How well do first-principles methods describe C4H6O3N2 (P212121)?

Volume: measured: 9.56 Å³/atom (293 K, diffraction) | calculated: r²SCAN+rVV10 8.8 Å³/atom; r²SCAN+D4 9.02 Å³/atom